Calculated properties

[r2SCAN+rVV10] trigonal CuYTe2 [No. 156]: V/N = 27.7 Å^3/atom
[r²SCAN] D023 HfAl3 [I4/mmm]: V/N = 16.9 Å^3/atom
[r2SCAN+rVV10] orthorhombic SnLa [No. 63]: V/N = 31.8 Å^3/atom
[r2SCAN+rVV10] cubic TlLi2Sb [No. 225]: V/N = 21.5 Å^3/atom
[r²SCAN] tetragonal MgLi2SiS4 [No. 82]: V/N = 20.3 Å^3/atom
[r²SCAN] alpha-CsPbI3 [Pm-3m]: V/N = 50.9 Å^3/atom; vs measured: CsPbI3 (Pnma): volume = 44.51 Å³/atom (295 K, diffraction)
[HSE] MgCN2 [P63/mmc]: V/N = 10.9 Å^3/atom
[r²SCAN] rhombohedral GaScZn3O6 [No. 160]: V/N = 11.5 Å^3/atom
[r2SCAN+rVV10] Zr5Sb4 [P63/mcm]: V/N = 22.0 Å^3/atom
[r²SCAN] rhombohedral PaYS2 [No. 166]: V/N = 21.0 Å^3/atom
[r2SCAN+rVV10] monoclinic Ti3O5 [No. 12]: V/N = 11.2 Å^3/atom; vs measured: Ti3O5 (Cmcm): volume = 10.77 Å³/atom (diffraction)
[r2SCAN+rVV10] orthorhombic HfCuTlSe3 [No. 63]: V/N = 23.2 Å^3/atom
[rev-vdW-DF2] monoclinic TlIF [No. 12]: V/N = 31.8 Å^3/atom
[HSE] orthorhombic TiPbO3 [No. 63]: V/N = 15.4 Å^3/atom; vs measured: TiPbO3 (P4mm): volume = 12.63 Å³/atom (diffraction)
[r2SCAN+rVV10] orthorhombic TaNBr [No. 59]: V/N = 19.1 Å^3/atom
[r²SCAN] Li2YReO6 [R3]: V/N = 11.2 Å^3/atom
[r2SCAN+rVV10] tetragonal ZnBa2I2Cl4 [No. 139]: V/N = 30.6 Å^3/atom
[r2SCAN+rVV10] hexagonal Al2MgS4 [No. 186]: V/N = 20.5 Å^3/atom; vs measured: Al2MgS4 (Pnma): volume = 19.10 Å³/atom (diffraction)
[r2SCAN+rVV10] cubic TaTl3Se4 [No. 217]: V/N = 30.5 Å^3/atom
[r²SCAN] orthorhombic VScB4 [No. 47]: V/N = 8.9 Å^3/atom
[HSE] cubic ScAgS2 [No. 227]: V/N = 19.5 Å^3/atom
[BEEF-vdW] Na3NbSbO2(PO4)3 [Cc]: V/N = 13.2 Å^3/atom
[r²SCAN] tetragonal Mg2Na2KSb4 [No. 129]: V/N = 29.5 Å^3/atom
[GGA-PBE] rhombohedral SnLiCl3 [No. 148]: V/N = 26.3 Å^3/atom